Simulation summary

compound & symmetry & case & method & remark & result & lab value \\
\hline
Zr$_2$Pt$_2$Te$_3$Se$_5$ & Pm, No. 6 & - & rev-vdW-DF2 & - & density of states within about 0.4 eV of the Fermi level 0.258 states/eV per atom & - \\
Sc$_2$SiTe & R$\bar{3}$m, No. 166 & (10$\bar{1}$0) slab, film 3.4 angstroms in thickness & r2SCAN+SOC & - & density of states within about 0.2 eV of the Fermi level 0.499 states/eV per atom & - \\
SrScHfPt$_2$ & - & slab cut parallel to the (100) plane, thickness: approx. 9 Å & DFT-PBEsol & - & calculated band gap 0.0 eV & - \\
Ca$_2$Ru$_4$B$_2$Sn$_3$Si & I4mm, No. 107 & - & DFT (LDA) & - & density of states within about 0.4 eV of the Fermi level 0.339 states/eV per atom; energy of mixing from CaRu2BSi2 and CaRu2BSn2 in the P4/mmm structure 4.916 meV/atom & - \\
FeBi$_2$SnO$_6$ & P2$_1$/c, No. 14 & (010) slab, film 6.0 angstroms in thickness & DFT-HSE06 & - & net moment 0.4 μB/atom & - \\
WMo$_7$ & P4/mmm, No. 123 & neutral Mo monovacancy (VMo) (site 1 of 4), W-rich limit, 32-atom supercell & r2SCAN+SOC & doubtful & defect formation energy 3.1 eV & - \\
Ta$_2$WAl & P4/mmm, No. 123 & - & DFT-PBEsol & - & elastic Debye temperature 329.5 K & - \\
Sn2AsTe & R3m & (11-20) surface, 8.2 Å film & SCAN+rVV10 & - & density of states within about 0.2 eV of the Fermi level 0.191 states/eV per atom & - \\
ScAgTe2 & R3m & neutral Ag-on-Te antisite (4-fold site), 28-atom cell, from the pure elements & DFT-r2SCAN & - & defect formation energy 3.4 eV & - \\
TaWS4 & Pmmn & - & rVV10 & - & density of states within about 0.4 eV of the Fermi level 0.468 states/eV per atom & - \\
EuNiSi$_2$ & Cmcm, No. 63 & (001) slab, film 4.0 angstroms in thickness & DFT-PBEsol & not the ground state & calculated band gap 0.0 eV & - \\
TiN & - & - & DFT-r2SCAN & - & volume 10 Å³/atom & volume 9.51 Å³/atom (diffraction) \\
YScO$_3$ & R$\bar{3}$, No. 148 & neutral interstitial F atom ($\mathrm{F_{i}}$), 40-atom simulation cell & DFT-r2SCAN & - & net spin moment of the cell 1 μB; largest spin moment on one atom 0.721 μB & - \\
MnFe$_6$Ga & P$\bar{6}$m2, No. 187 & Al substituting for Fe (AlFe) (site 2 of 2), 1/18 substitution & DFT-PBEsol & doubtful & density of states within about 0.4 eV of the Fermi level 1.012 states/eV per atom; spin polarisation near the Fermi level -6.77 %; net spin moment of the cell 15.52 μB; largest spin moment on one atom 2.489 μB & - \\
BaPb$_3$ & R$\bar{3}$m, No. 166 & - & DFT (LDA) & - & density of states within about 0.4 eV of the Fermi level 0.501 states/eV per atom & - \\
Cs$_2$TeCl$_4$Br$_2$ & I4/mmm, No. 139 & neutral Cl monovacancy (VCl), 36-atom simulation cell & DFT-HSE06 & - & calculated widest gap near the Fermi level 1.628 eV; calculated gap between filled and empty levels 1.628 eV; net spin moment of the cell 1 μB; largest spin moment on one atom 0.368 μB & - \\
Li$_2$Ba$_2$SbBi & P$\bar{6}$m2, No. 187 & - & TASK & - & mean electron mass 0.41 m_e & - \\
Y$_6$RuIn$_2$ & P31m, No. 157 & Cd substituting for In (CdIn), 1/6 substitution & BLYP & doubtful: it includes the strain energy of another functional's geometry & substitution energy 0.2 eV & - \\
TaPt$_3$Ni & C2/c, No. 15 & (001) slab, film 6.7 angstroms in thickness & HSE12s & - & density of states within about 0.2 eV of the Fermi level 0.413 states/eV per atom & - \\
Ta$_2$NbSb & P4$_2$/mmc, No. 131 & neutral Ta-on-Sb antisite (TaSb), 32-atom simulation cell & DFT-HSE06 & - & density of states within about 0.4 eV of the Fermi level 0.505 states/eV per atom & - \\
WGe$_2$ & I4/mmm, No. 139 & - & DFT-HSE06 & - & density of states within about 0.4 eV of the Fermi level 0.154 states/eV per atom & - \\
Rh$_4$NiIn$_5$ & P4/mmm, No. 123 & (101) slab, film 9.2 angstroms in thickness & DFT-HSE06 & - & calculated band gap 0.0 eV & - \\
Y3Sc2GaSe6 & Cm & - & DFT-PBEsol & - & calculated band gap 0.0 eV & - \\
Ge$_2$SnTe$_4$ & P$\bar{1}$, No. 2 & - & SG4 & - & density of states within about 0.4 eV of the Fermi level 0.394 states/eV per atom & - \\